With PET-OMat-S (machine-learned potential), we obtain for rhombohedral PbSn2Si in R3m a modulus of rigidity (Hill average) of 20.31 GPa, a VRH Young's modulus of 51.55 GPa, an elastic constant C11 of 68.61 GPa, an elastic constant C12 of 24.30 GPa, an elastic constant C13 of 18.68 GPa and an elastic constant C33 of 74.32 GPa.
With GGA-PBEsol, we obtain for CaC2-type BaO2 ((100) biaxial strain, ε = +0.8%) a lowest zone-center optical phonon frequency (negative if imaginary) of 156.3 cm-1, an average high-frequency dielectric constant of 3.651 and a polarization-averaged long-wavelength refractive index of 1.911. When unstrained BaO2 (I4/mmm) is measured, the refractive index is 1.775 (at 589 nm, middle principal value).
Calculations on Ta3NbO10 in Pm (+3.6% biaxial strain in the (001) plane) with LDA (remark: doubtful) yield a direction-averaged hole mass mh (harmonic mean) of 5.202 m₀.
With RPBE, we obtain for tetragonal Ti2ZrN2O in I4mm ((100) biaxial strain, ε = +1%) a mean atomic volume of 11 A^3/atom.
With GGA-PBE, we obtain for monoclinic ordered Cd0.25Zn0.75S in Pm (constrained to the CdZn3Se4 lattice) a calculated min. direct gap of 1.336 eV. Experiment gives Cd0.25Zn0.75S (alloy, P63mc) a band gap of 3.2 eV (film, optical absorption).
With GGA-PBE, we obtain for a 2D sheet of Sb2SeTe2 (remark: without LO-TO splitting) a highest phonon wavenumber at q = 0 (without LO–TO splitting) of 178 cm-1.
Calculations on orthorhombic NbScO4 in Cmmm with GGA-PBE yield a calculated min. direct gap of 2.229 eV. In the lab, NbScO4 (monoclinic wolframite-type, P2/c) shows a band gap of 4.8 eV (powder, UV-vis diffuse reflectance).
With GFN1-xTB (tight binding), we obtain for monoclinic ordered AlP0.75As0.25 in Pm ((100) biaxial strain, ε = +1.5%) a strain energy Es of 3.888 meV atom⁻¹ and a mean in-plane stress σ∥ (positive = tensile) of 1.869 GPa.
With SevenNet-l3i5 (machine-learned potential), we obtain for cubic V4CN3 in Pm-3m a modulus of rigidity (Hill average) of 67.42 GPa, a VRH Young's modulus of 188.9 GPa, an elastic constant C11 of 560.0 GPa, an elastic constant C12 of 194.8 GPa, an elastic constant C44 of 29.36 GPa and an isotropic Poisson ratio (VRH) of 0.401.
With r²SCAN, we obtain for K2B4MnO9 in C2 a net spin moment of 0.2 Bohr magnetons per atom.
Calculations on hexagonal Pt5Lu in P6/mmm with rSCAN yield a calculated VBM–CBM gap of 0.0 eV.
Calculations on BiAlO3 in R3m (-1.5% biaxial strain in the (0001) plane) with GGA-PBE yield a calculated VBM–CBM gap of 2.6 eV.
With PW91, we obtain for cubic Ag3Sb in Pm-3m (under an applied pressure of 20 GPa) a mean atomic volume of 17 A^3/atom. Experiment gives Ag3Sb (Pmm2) at ambient pressure a volume of 18.69 Å³/atom (diffraction).
Calculations on orthorhombic FeTi4BSi in Cmc21 with GGA-PBE yield a mean atomic volume of 13 A^3/atom.
With MACE-MPA-0 (machine-learned potential), we obtain for trigonal ordered Hf0.375Zr0.625N in P3m1 a mean atomic volume of 12 A^3/atom.
With r²SCAN, we obtain for monoclinic BiSbS3 in C2 ((100) biaxial strain, ε = +1.2%) a direction-averaged hole mass mh (harmonic mean) of 1.062 m₀.
With PBE+D3(BJ), we obtain for trigonal Pd3P2S8 in P-3m1 ((0001) biaxial strain, ε = -0.5%) a static εr of 8.
Calculations on Mg4S3Te in Pm (+1.5% uniaxial strain along [010]) with PET-MAD-S 1.6 (machine-learned potential) yield a mean atomic volume of 25 A^3/atom.
Calculations on Hf2Y2O7 pyrochlore ((001) biaxial strain, ε = -1%) with GGA-PBEsol yield a density of 7.771 g/cm³, an avg. NN distance rNN of 2.100 Å, a shortest Y–neighbor distance in the first coordination shell of 2.239 Å, a maximum first-shell bond length around yttrium of 2.470 Å and a strain component in the direction normal to (001) of 0.682 %.
With GGA-PBEsol, we obtain for tetragonal CoCuMg14O16 in P4/mmm ((001) biaxial strain, ε = -3%) (remark: doubtful: a reported test of magnetic order or of stability may not show what is said of it) a net spin moment of 0.1 Bohr magnetons per atom.
With GGA-PBE, we obtain for Zn2SSe in P3m1 (+2% uniaxial strain along [11-20]) a lowest zone-center optical phonon frequency (negative if imaginary) of 62.04 cm-1.
With GGA-PBE, we obtain for tetragonal LaGeGa in I-4m2 a density of states within about 0.2 eV of the Fermi energy of 0.389 states/eV per atom.
With LDA, we obtain for PbFCl-type CaFCl a calculated VBM–CBM gap of 5.4 eV.
Calculations on orthorhombic ordered Sn0.5Ge0.5O2 in Pmn21 ((010) biaxial strain, ε∥ = +2%, ε⊥ = 0) with HSE06@PBE yield a calculated min. direct gap of 1.784 eV.
Calculations on Ni2GeO4 in Fd-3m (+1.6% biaxial strain in the (001) plane) with rigid-ion Morse (force field) yield a mean atomic volume of 10 A^3/atom.
With GGA-PBEsol, we obtain for tetragonal In3AsSb2 in I-4m2 ((001) biaxial strain, ε = +0.75%) a strain energy Es of 0.651 meV atom⁻¹ and a mean in-plane stress σ∥ (positive = tensile) of 0.425 GPa.
Calculations on orthorhombic NiVGe2Si2 in F222 with GGA-PBEsol yield a density of states within about 0.2 eV of the Fermi energy of 0.822 states/eV per atom.
Calculations on Y2AlBN4 in Cm (at 10 GPa) with r²SCAN yield a length of lattice vector a of 10.72 Å, a cell parameter along the b axis of 3.282 Å, a c-axis length of 6.127 Å, a density of 4.647 g/cm³, an avg. NN distance rNN of 1.764 Å and a shortest Y–neighbor distance in the first coordination shell of 2.134 Å.
Calculations on ZrNiCu in P-62m with LDA yield a density of states within about 0.2 eV of the Fermi energy of 0.743 states/eV per atom.
With PW91, we obtain for orthorhombic NiPdPtRu in Pmmm a calculated VBM–CBM gap of 0.0 eV.
Calculations on trigonal ordered BiTe0.5Se0.5 in P3m1 with PBE+D3(BJ) (remark: doubtful: the gap is so narrow that the bands may be crossed or inverted) yield a calculated VBM–CBM gap of 0.1 eV.
Calculations on orthorhombic NiPtCo2Fe4 in Amm2 (-1.2% strain applied along the [100] axis) with GGA-PBE yield a calculated VBM–CBM gap of 0.0 eV.